DFT results

SrCaZrTiO6 (P-42c), +1% uniaxial strain along [001] by DFT (LDA) → a 5.448 Å, unit-cell edge length c 8.126 Å, ρ_calc 4.996 g/cm3, mean distance to the closest neighbouring atom 2.070 Å, minimum first-shell distance around O 1.926 Å, d_max from O to its first coordination shell 2.057 Å
MoRuSi (F-43m) by DFT (LDA) → heat of formation -0.2 eV per atom
SnHf2SiO8 (Immm) by MACE-MPA-0 (machine-learned potential) (remark: without LO-TO splitting) → top zone-centre optical mode 787 cm-1
tetragonal InCuH₂O₂ (P4̄m2) by PET-MAD-S 1.6 (machine-learned potential) → cell volume per atom 11 Å³ per atom
cubic perovskite lead metastannate by DFT-PBEsol → cell volume per atom 13 Å³ per atom; vs observed: PbSnO3 (Fd-3m): volume 15.39 Å³/atom (diffraction)
Pt₄S₅Te₂Se, two-dimensional (2D) nanosheet by HSE03 → calculated minimum vertical band gap 1.408 eV
monoclinic CrMnO₄ (P2₁/m), under uniaxial strain of +1.6% in the [001] direction, other dimensions fixed by DFT-PBEsol → maximum site-projected spin moment 2.802 μB, E_strained − E_unstrained 1.665 meV/atom, stress along the uniaxial loading direction (positive for tension) 4.109 GPa
tetragonal AgIn₄ (I4/mmm) by DFT-PBE → lowest zone-centre optic mode frequency (negative when imaginary) 13.15 cm-1
PbBiGaTe4 (I-4m2), on the lattice of PbBiSbTe4 by DFT-r2SCAN → mean distance to the closest neighbouring atom 2.967 Å, Ga-site bond length averaged over the 6 nearest neighbours 3.012 Å
rhombohedral HfTi₄V₂N₇ (R3m) by DFT-r2SCAN → density of states within about 0.4 eV of the Fermi energy 0.515 states/eV per atom
trigonal HgZnS₂ (P3m1), +2% equibiaxial strain in (112̄0), other strain components zero by DFT-PBEsol → mean distance to the closest neighbouring atom 2.411 Å, minimum first-shell distance around Zn 2.345 Å, d_max from Zn to its first coordination shell 2.426 Å
monoclinic Ir₂Au₂Ga₃Al₃ (Pm), +1.6% strain applied along the [001] axis by DFT (LDA) → cell volume per atom 16 Å³ per atom
rhombohedral Zr₃Ge₃N₈ (R3) by PET-OMat-S+D3(BJ) (machine-learned potential) (remark: without LO-TO splitting) → top zone-centre optical mode 798 cm-1
hexagonal AlB₂N₃ (P6₃mc), +0.5% isotropic strain within the (0001) plane by DFT-PBEsol → calculated band-gap energy 3.7 eV
tetragonal Fe₂PtPd (P4/mmm), spin-restricted by DFT-PBEsol → density of states within about 0.4 eV of the Fermi energy 2.154 states/eV per atom
orthorhombic Li₂CdSiO₄ (C222₁), +1% strain applied along the [001] axis by DFT-PBE → d_max from Cd to its first coordination shell 2.235 Å, average transverse strain -0.339 %
rhombohedral InAlO₃ (R3̄c), with the lattice vectors of YAlO₃ by DFT-PBEsol → calculated band-gap energy 1.9 eV
WN (P63/mmc) by DFT (LDA) → density of states within about 0.2 eV of the Fermi energy 0.626 states/eV per atom, mean Fermi speed 4.579 10⁵ m/s, Voigt–Reuss–Hill shear modulus 127.5 GPa, VRH-averaged elastic modulus E 346.4 GPa, stiffness matrix element C11 631.6 GPa, stiffness matrix element C12 279.6 GPa; vs observed: WN (phase not stated): Young's modulus 390 GPa (single crystal)
HFeSe2 (Cmcm) by DFT-r2SCAN → density of states within about 0.2 eV of the Fermi energy 0.363 states/eV per atom, spin polarization P close to the Fermi level -24.78 %, maximum site-projected spin moment 1.487 μB
Cd4HfSnO8 (P2/m), at 7.5 GPa by DFT-PBEsol (remark: doubtful) → mh* (harmonic average over directions) 1.706 mₑ
Mo₃S₄Se₂, two-dimensional (2D) nanosheet by HSE06@PBE → calculated band-gap energy 2.4 eV
monoclinic Na₂CoFeF₆ (C2/m) by DFT-PBE → Voigt–Reuss–Hill shear modulus 22.02 GPa, VRH-averaged elastic modulus E 58.52 GPa, maximum site-projected spin moment 3.483 μB, Poisson's ratio from the Hill-averaged bulk and shear moduli 0.329, polycrystalline P-wave velocity 4.785 km/s, transverse sound velocity vt of the polycrystalline aggregate 2.418 km/s
orthorhombic ThVB₄ (Cmmm) by DFT-r2SCAN → ρ_calc 8.243 g/cm3, mean distance to the closest neighbouring atom 2.028 Å, a 7.462 Å, b-axis length 9.594 Å, unit-cell edge length c 3.672 Å, V-site bond length averaged over the 11 nearest neighbours 2.382 Å
rutile TiO2 (P42/mnm), +3% shear strain between [100] and [001] by DFT (LDA) → E_strained − E_unstrained 3.515 meV/atom, shearing stress 3.714 GPa